Li₂CaGeO₄ (I4̄2m), biaxial ε∥ = +3%, (001) plane by PBEsol+D3 -> atomic volume 11.0 Å^3/atom; vs experiment: unstrained Li2CaGeO4 (I-42m): volume = 10.89 Å³/atom (diffraction)